Computed values

Calculations on a sheet of Al4P3N with DFT-PBEsol yield a ΔE_f of -0.10 eV atom⁻¹.

Calculations on Mg2SiGeAs4 (space group I-4) with DFT (LDA) yield a mean atomic volume of 23.4 Å³ per atom.

With AM05, we obtain for Fe4Ni (space group C2/m) a magnetization M of 2.06 μ_B/atom. As measured, Fe0.8Ni0.2 (alloy) has a saturation moment per atom of 2.22 μB.

Calculations on ordered In0.25Ga0.75Te (space group I-42m) with DFT-PBE yield a crystallographic density D_x of 5.790 g/cc, a ⟨d_NN⟩ of 2.897 Å, a unit-cell parameter a of 8.283 Å, a c lattice constant of 6.976 Å, an average distance between In and its 4 nearest neighbours of 2.847 Å and an average distance between Ga and its 4 nearest neighbours of 3.188 Å.

With HSE06@PBE, we obtain for Bi2S3 (space group R-3m) a computed band-gap energy of 1.27 eV. Experiment gives Bi2S3 (Pnma) a band gap of 1.29 eV (powder, diffuse reflectance).

With vdW-DF-cx, we obtain for Ba3NAs (space group Pm-3m) a mean atomic volume of 30.8 Å³ per atom.

Calculations on the Se_I defect in a sheet of Sb2S2BrI (25% Se doping) with DFT-PBE (remark: doubtful) yield a conduction band minimum below the vacuum level of 5.28 eV.

Calculations on a 2D sheet of TiSSe (space group P6_3mc) (1-layer) with PET-OMat-S (machine-learned potential) (remark: doubtful: it includes the strain energy of another functional's geometry) yield a ΔE_f of -1.21 eV atom⁻¹.

Calculations on VNbO4 (space group Imm2) with DFT-PBEsol yield a unit-cell parameter a of 3.944 Å, a lattice constant b of 6.146 Å and a c lattice constant of 8.688 Å.

With PET-OMAD-S (machine-learned potential), we obtain for the Pb_Al defect (6-fold site) in Al3S4 (space group I4_1/amd) (sublattice concentration 1/12) a substitution energy E_sub of 1.51 eV.

Calculations on the (001) face of ZrOSe (space group P2_13) (slab thickness = 5.8 Å) with SevenNet-0 (machine-learned potential) yield a surface formation energy of 0.89 J m⁻².

Calculations on the neutral v_Zn defect in perovskite KZnF3 (35 atoms/cell) with r2SCAN+D3(BJ) yield a total spin moment m_s of the cell of 2 μ_B and a largest local magnetic moment (spin contribution) of 0.121 μ_B.

Calculations on stishovite (SiO2) with DFT (LDA) yield a computed largest energy gap near the Fermi level of 5.047 eV and a computed electronic gap between occupied and empty levels of 5.047 eV. When it is measured, the optical gap is 8.75 eV (single crystal, 290 K, optical absorption threshold).

Calculations on the neutral Va_V defect (site 3 of 3) in NbVN2 (space group P-6) (36 atoms/cell) with r2SCAN+D3(BJ)-ATM yield an electronic DOS in a window of about ±0.4 eV centered on the Fermi energy of 0.267 states/eV per atom.

Calculations on the (110) face of FePtNi2 (space group Pmmm) (slab thickness = 4.2 Å) with DFT-PBEsol yield a work function Φ of 5.22 eV.

With PBEsol0, we obtain for the (001) face of InScAl2O6 (space group P2_1/c) (slab thickness = 5.1 Å) a computed band-gap energy of 4.45 eV.